Ag4CaPd (F-43m) by HSE => theoretical band gap 0.00 eV
TaHf2S2Se4 (P3m1) by HSE => theoretical band gap 0.00 eV
SrTiO3 (strontium titanium oxide) (P21/m), [001] axis strained uniaxially by -3% by r²SCAN+D3(BJ)-ATM => theoretical band gap 4.51 eV; vs observed: unstrained SrTiO3 (Pm-3m): band gap = 3.2 eV (bulk)
Rb2Li2ThO4 (C2/m), +0.75% biaxial strain in the (010) plane by HSE => theoretical band gap 5.01 eV
AlGa2P2Sb (Cm) by DD-r²SCANH => theoretical band gap 1.52 eV
cubic antiperovskite OSnSr3, ε_biax = +2.4% in the (001) plane, all other strains zero by r²SCAN+SOC => theoretical band gap 0.00 eV
LiScSe4Zn2 (I-42m), pressurized to 1 GPa by PBEsol0 => theoretical band gap 3.91 eV
AlO3Pb (P-31m), [11-20] axis strained uniaxially by +1% by HSE => theoretical band gap 1.40 eV
LaSeSiY (R3m), using the LaYGeSe cell parameters by DFT-LDA => theoretical band gap 0.00 eV
C3PbSi3Sn (Pm), biaxially strained by +1% in the (001) plane by DFT-LDA => theoretical band gap 0.00 eV
rocksalt barium monoxide, pressurized to 1 GPa by r²SCAN => theoretical band gap 2.33 eV; vs observed: BaO (Fm-3m) at ambient pressure: band gap = 3.95 eV
BiSc3SeTe5 (Cm), biaxially strained by +1% in the (100) plane by M05-2X => theoretical band gap 3.49 eV
Sb4S5 (P21) by HSE06+D3(BJ) => theoretical band gap 2.05 eV
InTiZr (P63/mmc) by HSE => theoretical band gap 0.00 eV
Mg3Zr2 (R-3m) by HSE => theoretical band gap 0.00 eV
ZnHfO3 (Pnma) by HSE => theoretical band gap 4.68 eV
ClO3Rb (P21/m) by PBE0-1/3 => theoretical band gap 9.11 eV
HgCd4STe4 (R3m), +1.6% biaxial strain in the (0001) plane, other dimensions held by HSE => theoretical band gap 0.71 eV
AgCa2Cd (P4/mmm) by HSEsol => theoretical band gap 0.00 eV
Mo2SSe2Te (R3m), biaxially strained by +1.2% in the (0001) plane by DFT-LDA => theoretical band gap 0.25 eV
Al2In3P2Sb3 (R3m), biaxially strained by -1.5% in the (0001) plane by HSE => theoretical band gap 0.32 eV
InY3Zn2 (P4/mmm) by vdW-DF3-opt2 => theoretical band gap 0.00 eV
epsilon-indium sulphide by DD-r²SCANH => theoretical band gap 1.77 eV; vs observed: In2S3 (I41/amd): band gap = 2.12 eV (powder, optical characterisation)
NO2ScTi (I212121) by PBEsol+DMFT => theoretical band gap 2.31 eV